GdZn3N16H32SeCl7 (Pm, monoclinic)
functional: a learned potential, harmonic, on a structure that the potential relaxed and DFT didn't
lowest zone-center optical phonon frequency (MLIP, imaginary shown as negative): 47 cm-1
highest Γ-point phonon frequency without LO-TO splitting (machine-learning potential): 3512 cm-1
MLIP-predicted frequency of the softest cell-doubling mode (negative for an unstable mode): 26 cm-1
frequency of the most unstable phonon mode with a machine-learned interatomic potential (negative, or 0 if all modes are stable): 0 cm-1
maximum phonon frequency (machine-learning potential): 3514 cm-1
MLIP-predicted mean phonon wavenumber: 1166 cm-1

Zn4Se3O13 (F-43c, cubic)
functional: a learned potential, harmonic, on a structure that the potential relaxed and DFT didn't
lowest zone-center optical phonon frequency (MLIP, imaginary shown as negative): 21 cm-1
highest Γ-point phonon frequency without LO-TO splitting (machine-learning potential): 972 cm-1
MLIP-predicted frequency of the softest cell-doubling mode (negative for an unstable mode): 17 cm-1
frequency of the most unstable phonon mode with a machine-learned interatomic potential (negative, or 0 if all modes are stable): 0 cm-1
maximum phonon frequency (machine-learning potential): 972 cm-1
MLIP-predicted mean phonon wavenumber: 397 cm-1

Cs2AgBiBr6 double perovskite, at: X
functional: a learned potential, harmonic, on a structure that the potential relaxed and DFT didn't
lowest zone-center optical phonon frequency (MLIP, imaginary shown as negative): -19 cm-1
highest Γ-point phonon frequency without LO-TO splitting (machine-learning potential): 184 cm-1
MLIP-predicted frequency of the softest cell-doubling mode (negative for an unstable mode): -17 cm-1
frequency of the most unstable phonon mode with a machine-learned interatomic potential (negative, or 0 if all modes are stable): -19 cm-1
maximum phonon frequency (machine-learning potential): 191 cm-1
octahedral tilt frequency ω_tilt (MLIP, negative if imaginary): -19 cm-1
measured: highest zone-centre phonon 175 cm⁻¹ (single crystal, Raman spectroscopy at 532 nm)

ordered BaHf0.5Zr0.5Pd2 (P4/mmm, tetragonal)
functional: a learned potential, harmonic, on a structure that the potential relaxed and DFT didn't
lowest zone-center optical phonon frequency (MLIP, imaginary shown as negative): 49 cm-1
highest Γ-point phonon frequency without LO-TO splitting (machine-learning potential): 178 cm-1
MLIP-predicted frequency of the softest cell-doubling mode (negative for an unstable mode): 27 cm-1
frequency of the most unstable phonon mode with a machine-learned interatomic potential (negative, or 0 if all modes are stable): 0 cm-1
maximum phonon frequency (machine-learning potential): 190 cm-1
MLIP-predicted mean phonon wavenumber: 101 cm-1

PbLa7GaAl7O24 (P1, triclinic), element: Pb
functional: a learned potential, harmonic, on a structure that the potential relaxed and DFT didn't
lowest zone-center optical phonon frequency (MLIP, imaginary shown as negative): 60 cm-1
highest Γ-point phonon frequency without LO-TO splitting (machine-learning potential): 787 cm-1
MLIP-predicted frequency of the softest cell-doubling mode (negative for an unstable mode): 49 cm-1
frequency of the most unstable phonon mode with a machine-learned interatomic potential (negative, or 0 if all modes are stable): 0 cm-1
maximum phonon frequency (machine-learning potential): 795 cm-1
MLIP-predicted mean phonon wavenumber: 374 cm-1

Lu7YInAl7O24 (P-1, triclinic)
functional: a learned potential, harmonic, on a structure that the potential relaxed and DFT didn't
lowest zone-center optical phonon frequency (MLIP, imaginary shown as negative): 85 cm-1
highest Γ-point phonon frequency without LO-TO splitting (machine-learning potential): 775 cm-1
MLIP-predicted frequency of the softest cell-doubling mode (negative for an unstable mode): 52 cm-1
frequency of the most unstable phonon mode with a machine-learned interatomic potential (negative, or 0 if all modes are stable): 0 cm-1
maximum phonon frequency (machine-learning potential): 780 cm-1
MLIP-predicted mean phonon wavenumber: 396 cm-1

Sr7Mg5Cd12As16 (P-3m1), element: Mg
functional: a learned potential, harmonic, on a structure that the potential relaxed and DFT didn't
lowest zone-center optical phonon frequency (MLIP, imaginary shown as negative): 33 cm-1
highest Γ-point phonon frequency without LO-TO splitting (machine-learning potential): 269 cm-1
MLIP-predicted frequency of the softest cell-doubling mode (negative for an unstable mode): 12 cm-1
frequency of the most unstable phonon mode with a machine-learned interatomic potential (negative, or 0 if all modes are stable): 0 cm-1
maximum phonon frequency (machine-learning potential): 271 cm-1
MLIP-predicted mean phonon wavenumber: 134 cm-1

Cs2Rh3Se4 (Fmmm)
functional: a learned potential, harmonic, on a structure that the potential relaxed and DFT didn't
lowest zone-center optical phonon frequency (MLIP, imaginary shown as negative): -82 cm-1
highest Γ-point phonon frequency without LO-TO splitting (machine-learning potential): 253 cm-1
MLIP-predicted frequency of the softest cell-doubling mode (negative for an unstable mode): -82 cm-1
frequency of the most unstable phonon mode with a machine-learned interatomic potential (negative, or 0 if all modes are stable): -82 cm-1
maximum phonon frequency (machine-learning potential): 256 cm-1

SrO2 (I4/mmm, tetragonal)
functional: a learned potential, harmonic, on a structure that the potential relaxed and DFT didn't
lowest zone-center optical phonon frequency (MLIP, imaginary shown as negative): 146 cm-1
highest Γ-point phonon frequency without LO-TO splitting (machine-learning potential): 902 cm-1
MLIP-predicted frequency of the softest cell-doubling mode (negative for an unstable mode): 85 cm-1
frequency of the most unstable phonon mode with a machine-learned interatomic potential (negative, or 0 if all modes are stable): 0 cm-1
maximum phonon frequency (machine-learning potential): 906 cm-1
MLIP-predicted mean phonon wavenumber: 270 cm-1
measured: highest zone-centre phonon 865 cm⁻¹ (powder, Raman)